Calculated properties

tetragonal In2AlAs3(100) surface (I-4m2), film thickness 4.2 Å; GLLB-SC; calculated energy gap: 2.71 eV
monoclinic Cu2GeSe3 (Cc); DFT (LDA); calculated energy gap: 0.00 eV [experimental value: band gap = 0.81 eV (300 K, optical absorption edge)]
orthorhombic Pt3Ag (Cmmm), neutral silver vacancy defect, +0.5% biaxial strain in the (110) plane, 32-atom supercell; DFT-PBEsol; density of states N(E) averaged over approximately E_F ± 0.4 eV: 0.907 states/eV per atom
tetragonal TiTaNbC3 (I4mm), neutral tantalum vacancy defect, 30 atoms per supercell; DFT-r2SCAN; density of states N(E) averaged over approximately E_F ± 0.4 eV: 0.243 states/eV per atom